formula, space group, system, theory, remark, result, measured
VZrC2, P4/nmm, -, PBEsol, -, volume 10.9 Å³ per atom, -
InGaNAs, R3m, -, SevenNet-l3i5 (machine-learned potential), -, volume 19.6 Å³ per atom, -
W2CrAlN2, P4mm, "(001) in-plane biaxial strain of -1.5%, no out-of-plane cell relaxation", SevenNet-0 (machine-learned potential), doubtful: it relaxed to a cell whose proportions differ from the given one's by over 8%, "energy relative to the unstrained cell 15.12 meV/atom; mean in-plane stress, positive in tension -15.41 GPa", -
ScZnAlO4, R3m, -3.6% biaxial strain in the (0001) plane, PET-OMat-S (machine-learned potential), -, volume 10.7 Å³ per atom, -
Mo3ReS8, P-6m2, -, PBE+D3(BJ), -, lowest optical phonon at the zone centre (negative if imaginary) 24.02 cm⁻¹, -
ZrO2, P42/nmc, +2% uniaxial strain along [110], HSE06@PBE, -, calculated smallest direct gap 6.020 eV, "ZrO2 (tetragonal, P42/nmc): smallest direct gap 5.87 eV (film, nanostructure, 5 nm layers in Al2O3 nanolaminate, Al2O3 absorption subtracted, optical transmission and reflection)"
CuC5N3H4S, P21, P = 2 GPa, PBE+D3, -, volume 10.6 Å³ per atom, "CuC5N3H4S (P21) at ambient pressure: volume 12.08 Å³/atom (293 K, diffraction)"
wolframite-type ScTaO4, P2/c, -4.5% biaxial strain in the (001) plane, PET-MAD-S 1.6+D3(BJ) (machine-learned potential), -, lowest optical phonon at the zone centre (negative if imaginary) 113.9 cm⁻¹, -